First-principles data

[PBE] NbWMo2 in Fm-3m, #225: average volume per atom = 16 A^3/atom
[PET-OMAD-S (machine-learned potential)] MgPbBi2 in P4/mmm, #123: average volume per atom = 28 A^3/atom
[PBE] YCoGa5 in P4/mmm, #123: average volume per atom = 17 A^3/atom
[PBE] HfSnO4 in Pmn21, #31, at 20 GPa: average volume per atom = 12 A^3/atom
[PBE] Ga5N4As in I-4m2, #119: average volume per atom = 14 A^3/atom
[PBE] Pb5S2Se3 in R-3m, +1.5% uniaxial strain along [11-20]: average volume per atom = 29 A^3/atom
[PBE] Zn2TeSe in P-4m2, #115, -1% biaxial strain in the (100) plane: average volume per atom = 26 A^3/atom
[PBEsol] LuBiAl2O6 in Fm-3m, #225: average volume per atom = 10 A^3/atom
[PBE] Ti2Nb3CN4 in Immm, #71: average volume per atom = 11 A^3/atom
[PBE+D3(BJ)] InGaPAs in Pmm2, #25, -1% biaxial strain in the (100) plane: average volume per atom = 24 A^3/atom
[PBE+D3(BJ)] ZrMo2O8 (zirconium molybdate) in P-3m1, #164: average volume per atom = 16 A^3/atom; vs experimental value: ZrMo2O8 (C2/c): volume 13.00 Å³/atom (diffraction)
[SCAN] Ti2MoN3 in P-3m1, at 20 GPa: average volume per atom = 9 A^3/atom
[PET-OMAD-S (machine-learned potential)] Hg2O (mercurous oxide) in Pn-3m, #224: average volume per atom = 22 A^3/atom
[r2SCAN] TaNbC2 in P-6m2, #187, at 5 GPa: average volume per atom = 13 A^3/atom
[PBEsol] ZrPbS in P4/nmm, #129, at 1.5 GPa: average volume per atom = 21 A^3/atom
[PBEsol] HgMgS2 in P63mc: average volume per atom = 24 A^3/atom
[PET-OMat-S (machine-learned potential)] Pt3Al in Pm-3m: average volume per atom = 15 A^3/atom
[LDA] Ge2SSe in P21/c, #14: average volume per atom = 20 A^3/atom
[r2SCAN] LaScN2 in P4/mmm, #123: average volume per atom = 15 A^3/atom
[BKS (force field)] SiO2 in P6222, -1.5% biaxial strain in the (0001) plane: average volume per atom = 14 A^3/atom; vs experimental value: unstrained SiO2 (P6222): volume 13.23 Å³/atom (diffraction)
[r2SCAN] ZrMoN2 in P-3m1: average volume per atom = 11 A^3/atom
[PET-MAD-S 1.6+D3(BJ) (machine-learned potential)] Mo2SSe3 in P-6m2, #187, +0.75% biaxial strain in the (0001) plane: average volume per atom = 20 A^3/atom
[MACE-MPA-0 (machine-learned potential)] CsH2SbO4 in P21, -0.75% biaxial strain in the (001) plane: average volume per atom = 19 A^3/atom
[MEAM (force field)] Fe (iron) in I4/mmm, #139, -2% biaxial strain in the (100) plane: average volume per atom = 11 A^3/atom; vs experimental value: unstrained Fe (Im-3m): volume 11.78 Å³/atom (298 K, diffraction)
[PBE] α-Ti in P63/mmc, +2.4% biaxial strain in the (0001) plane: average volume per atom = 18 A^3/atom; vs experimental value: unstrained Ti (P63/mmc): volume 17.66 Å³/atom (diffraction)
[PBEsol] HfTi2NbN4 in P4mm, #99, -0.75% biaxial strain in the (100) plane: average volume per atom = 10 A^3/atom
[PBEsol] Hf2ZrO6 in I4/mmm, #139, at 12 GPa: average volume per atom = 10 A^3/atom
[PET-OMAD-S (machine-learned potential)] AuIn2 in R3m, #160, -1.5% uniaxial strain along [0001]: average volume per atom = 23 A^3/atom; vs experimental value: unstrained AuIn2 (Fm-3m): volume 22.91 Å³/atom (diffraction)
[PBE] Au7Cu3 in C2, #5, -3% biaxial strain in the (100) plane: average volume per atom = 16 A^3/atom
[r2SCAN] Zn8S5Se3 in P3m1, #156, +1% uniaxial strain along [1-100]: average volume per atom = 21 A^3/atom
[GFN1-xTB (tight binding)] Pb6SeTe5 in P2/m, #10: average volume per atom = 29 A^3/atom
[r2SCAN] In4AlP2Sb3 in Imm2, #44, -1% biaxial strain in the (001) plane: average volume per atom = 30 A^3/atom